As measured, LiCrS2 (P-3m1) has a volume of 15.57 Å³/atom (diffraction). With DFT (PBEsol), we obtain for LiCrS2 [P-3m1, no. 164] a volume of 15.3 Å³ per atom.

Calculations on Zn2SeTe [P3m1, no. 156] (+3% uniaxial strain along [0001], other dimensions held) with SevenNet-l3i5 (machine-learned potential) yield a total energy per atom referenced to zero strain of 6.830 meV atom⁻¹ and a stress along the uniaxial loading direction (positive for tension) of 2.662 GPa.

Calculations on chromic fluoride [R-3c, no. 167] (+3.6% biaxial strain in the (0001) plane, other dimensions held) with PBEsol+U yield a net magnetic moment μ of 0.75 μ_B/atom.

With HSE06@PBE, we obtain for W4S5Se3 [Pm] (+2% biaxial strain in the (001) plane) a computed Eg of 1.11 eV.

With MACE-MPA-0 (machine-learned potential), we obtain for BaPbZr2O6 [Cm, no. 8] a volume of 15.3 Å³ per atom.

Calculations on B4NAs3 [R3m, no. 160] with GFN1-xTB (tight binding) yield a volume of 11.4 Å³ per atom.

Calculations on lanthanum silver oxysulfide [P3m1, no. 156] (+6.75% shear strain between [1-100] and [0001]) with GW (G0W0 from PBE) yield a computed Eg of 0.91 eV.

With DFT (PBE), we obtain for Ba2PbZr3O9 [P4/mmm, no. 123] (at 5 GPa) (remark: doubtful) a hole effective mass (harmonic mean over directions) of 1.644 m_0.

With GFN1-xTB (tight binding), we obtain for a 2D slab of niobium(IV) selenide (-2.4% uniaxial strain in its plane, at right angles to a shortest lattice vector) a DOS within ~0.2 eV of EF of 1.593 states/eV per atom, a total energy per atom referenced to zero strain of 0.067 meV atom⁻¹ and a uniaxial stress as force per unit width (positive for tension) of 0.125 N/m.

With DFT (PBEsol), we obtain for MgZnO2 [P3m1, no. 156] (P3m1 order with 17% unlike pairs) a mass per unit volume of 4.258 g/cc, an avg. NN distance rNN of 1.973 angstrom, an a-axis length of 3.263 angstrom and a lattice parameter c of 15.44 angstrom.

With DFT (PBE), we obtain for NbOS [Cmmm, no. 65] (on the lattice of NbOSe) a DOS within ~0.2 eV of EF of 0.580 states/eV per atom.

With DFT (PBEsol), we obtain for wurtzite MgS [P63mc] (started as Cmc21) an isotropic aggregate VS of 2.927 km s⁻¹ and a Debye temperature from elastic wave velocities of 347.5 K.

Calculations on MoB2 [P63/mmc] (+1.5% uniaxial strain along [1-100]) with r2SCAN meta-GGA yield an average lateral strain of -0.264 %.

Calculations on Pb2HfSnO6 [Pmm2, no. 25] with r2SCAN meta-GGA yield a hole effective mass (harmonic mean over directions) of 0.655 m_0.

With r2SCAN meta-GGA, we obtain for Mg5Zn2Se7 [Immm, no. 71] a computed Eg of 0.62 eV.

With DFT (PBE), we obtain for a sheet of Bi3SbTe6 (+2.4% uniaxial strain along a shortest lattice vector, other dimensions held) a total energy per atom referenced to zero strain of 3.006 meV atom⁻¹ and a uniaxial stress as force per unit width (positive for tension) of 1.246 N/m.

Calculations on GeTiO4 [P-42_1m, no. 113] (on the lattice of GeSiO4) with DFT (PBEsol) yield an avg. NN distance rNN of 1.820 angstrom and an average distance from the Ti site to its 6 nearest neighbors of 1.869 angstrom.

With rev-vdW-DF2, we obtain for PdWS2Se2 [P2/m, no. 10] a volume of 20.2 Å³ per atom.

With DFT (PBE), we obtain for ZnSb4 [P2_1/c, no. 14] (on the lattice of CdSb4) a computed Eg of 0.00 eV.

With DFT (PBEsol), we obtain for HfWB2 [Amm2, no. 38] a DOS within ~0.2 eV of EF of 0.170 states/eV per atom and a ⟨vF⟩ of 4.914 10⁵ m/s.

Calculations on Li2GaAlO4 [Pc, no. 7] with DFT-LDA (remark: doubtful: it includes the strain energy of another functional's geometry) yield an enthalpy of formation of -2.60 eV per atom.

Calculations on VNbN2 [P-6m2] (+2% biaxial strain in the (11-20) plane) with DFT (PBEsol) (remark: doubtful: it includes the strain energy of another functional's geometry) yield a total energy per atom referenced to zero strain of 26.06 meV atom⁻¹.

With DFT (PBEsol), we obtain for face-centered cubic nickel (spins alternating (111) planes) (remark: doubtful: the average over energy may be far from the value at the Fermi level itself, and can even change the other way) a DOS within ~0.4 eV of EF of 2.066 states/eV per atom.

With DFT (PBEsol), we obtain for Ba2CuSe3 [P-6, no. 174] (at 4.5 GPa) (remark: doubtful: the average over energy may be far from the value at the Fermi level itself, and can even change the other way) a DOS within ~0.2 eV of EF of 0.921 states/eV per atom.